DFT results

compound & space group & case & method & remark & result & observed \\
\hline
monoclinic ZrHfLa₂Ge₂ & C2/m, no. 12 & - & DFT-HSE06 & - & mean density of states in a window of roughly ±0.4 eV centred on E_F 1.003 states/eV per atom; energy relative to the composition-weighted average of LaZrGe and LaHfGe in their I4/mmm forms -0.706 meV atom⁻¹ & - \\
monoclinic La₄PAsSb₂ & P2/m, no. 10 & uniaxially strained by -0.5% along [001] & DFT-r2SCAN & - & lowest ω_opt(Γ) (< 0 if imaginary) 69.46 cm⁻¹ & - \\
tetragonal PbAlMn₂ & I4mm, no. 107 & cell parameters taken from Mn₂AlGe & PET-OMat-S (machine-learned potential) & without LO-TO splitting & highest phonon wavenumber at q = 0 (without LO–TO splitting) 449 cm⁻¹ & - \\
Mg2CdZnO4 & P3m1 & - & DFT-PBEsol & - & lowest ω_opt(Γ) (< 0 if imaginary) 54.04 cm⁻¹ & - \\
tetragonal PbHgS₂ & P4̄m2, no. 115 & at 0.5 gigapascals & PBE0+SOC & - & lowest ω_opt(Γ) (< 0 if imaginary) 21.74 cm⁻¹ & - \\
orthorhombic Al₃Cu₂PdZr₂Sc & Amm2, no. 38 & - & PET-OMAD-S (machine-learned potential) & - & isotropic shear modulus μ (Hill approximation) 47.81 GPa; modulus of elasticity (Hill average) 125.9 GPa; Poisson's ratio (Hill) 0.317; longitudinal sound velocity v_l (polycrystalline) 5.443 km s⁻¹; shear sound speed (polycrystalline) 2.820 km s⁻¹; elastic Debye temperature θ_D 368.2 K & - \\
orthorhombic CaB₂O₄ & Cccm, no. 66 & - & DFT-HSE06 & - & average volume per atom 9.7 Å^3/atom & CaB2O4 (Pccn): volume 10.35 Å³/atom (diffraction) \\
tetragonal In₂MgTe₄ & P4̄2m, no. 111 & - & PBEsol+D3(BJ) & - & formation energy from the elements -0.36 eV/atom & - \\
rhombohedral MoTiS₄ & R3m, no. 160 & under uniaxial strain of -2.4% in the [11̄00] direction, other dimensions fixed & rVV10 & without LO-TO splitting & highest phonon wavenumber at q = 0 (without LO–TO splitting) 431 cm⁻¹ & - \\
orthorhombic PtK₂S₂ & Immm, no. 71 & - & RPA@r2SCAN & - & formation energy from the elements -1.14 eV/atom & - \\
tetragonal Sn₄CuAg & P4/mmm, no. 123 & - & MACE-MPA-0 (machine-learned potential) & - & formation energy from the elements 0.03 eV/atom & - \\
Ba2MgO2I2 & I4/mmm & - & DFT-PBEsol & - & incompressibility 24 GPa & - \\
In4Al3P6Bi & Cm & - & TASK & - & theoretical bandgap 1.64 eV & - \\
orthorhombic ZnHgCdTe₃ & Imm2, no. 44 & - & DFT-PBEsol & doubtful: the gap is so narrow that the bands may be inverted & electron effective mass 0.02 mₑ & - \\
monoclinic Zr₂HfSr₂O₈ & C2/m, no. 12 & - & DFT-HSE06 & - & mean Hf–neighbor distance (6 nearest neighbors) 2.092 Å; mean Zr–neighbor distance (6 nearest neighbors) 2.115 Å & - \\
tetragonal Cr₇Mo & I4/mmm, no. 139 & (001)-plane biaxial strain: -1% & DFT-r2SCAN & without LO-TO splitting & highest phonon wavenumber at q = 0 (without LO–TO splitting) 333 cm⁻¹ & - \\
MgZr2N & C2/m & - & DFT (LDA) & - & mean density of states in a window of roughly ±0.4 eV centred on E_F 0.605 states/eV per atom & - \\
trigonal In₆NP₄As & P3m1, no. 156 & - & DFT-r2SCAN & - & lowest ω_opt(Γ) (< 0 if imaginary) 32.35 cm⁻¹ & - \\
InAl2As2P & Pm & - & rSCAN & - & theoretical bandgap 1.83 eV & - \\
pyrochlore Lu2V2O7 & Fd-3m & +2.4% uniaxial strain along [110] & DFT-PBEsol & without LO-TO splitting & highest phonon wavenumber at q = 0 (without LO–TO splitting) 659 cm⁻¹ & - \\
CaNi4O8 & R-3m & +1% biaxial strain in the (0001) plane & PBEsol+DMFT & - & maximum long-time d-shell magnetic moment in the paramagnetic phase 1.777 μ_B; maximum instantaneous local moment of a d shell 1.844 μ_B & - \\
monoclinic WNb₅ & C2/m, no. 12 & - & DFT-r2SCAN & - & mean density of states in a window of roughly ±0.2 eV centred on E_F 1.166 states/eV per atom & - \\
trigonal AuSbAs & P3m1, no. 156 & - & PET-OMAD-S (machine-learned potential) & - & C44 67.10 GPa; Poisson's ratio (Hill) 0.321; longitudinal sound velocity v_l (polycrystalline) 3.683 km s⁻¹; shear sound speed (polycrystalline) 1.890 km s⁻¹; elastic Debye temperature θ_D 226.6 K & - \\
tetragonal ScSr₂PO₆ & I4/mmm, no. 139 & cell parameters taken from Sr₂ScSbO₆ & DFT-r2SCAN & without LO-TO splitting & highest phonon wavenumber at q = 0 (without LO–TO splitting) 658 cm⁻¹ & - \\
cubic SrHe₂TiF₆ & Fm3̄m, no. 225 & - & DFT (LDA) & - & Poisson's ratio (Hill) 0.346 & - \\
rhombohedral SmKSe₂ & R3̄m, no. 166 & at 1.5 gigapascals & DFT-HSE06 & - & theoretical bandgap 0.00 eV & - \\
rhombohedral RaLi₄Sb₂ & R3̄m, no. 166 & (0001)-plane biaxial strain: +0.5% & HSEsol & - & theoretical bandgap 1.00 eV & - \\
ScIr2Pb & Fm-3m & - & DFT-HSE06 & - & net spin moment 0.26 μ_B/atom & - \\
B2 KH & - & +2.4% biaxial (001) strain at constant perpendicular cell length & PET-OMat-S+D3(BJ) (machine-learned potential) & - & energy relative to the unstrained structure 3.699 meV atom⁻¹; mean in-plane stress σ_∥ (positive = tensile) 1.264 GPa & - \\
monoclinic GaIn₃TeS₃ & Pm, no. 6 & - & DFT-r2SCAN & - & relative permittivity ε_r (electronic contribution, averaged over directions) 9.230; n_avg (long-wavelength limit, mean over directions) 3.038 & - \\
monoclinic Al₂Ga₂Sr₂TeS₇ & Cm, no. 8 & uniaxially strained by -2.4% along [100] & DFT-r2SCAN & - & energy relative to the unstrained structure 2.339 meV atom⁻¹; uniaxial normal stress (compression negative) -1.276 GPa & - \\
tetragonal Pb₃La₄SiO₄ & I4mm, no. 107 & - & DFT-PBEsol & - & average volume per atom 22.6 Å^3/atom & - \\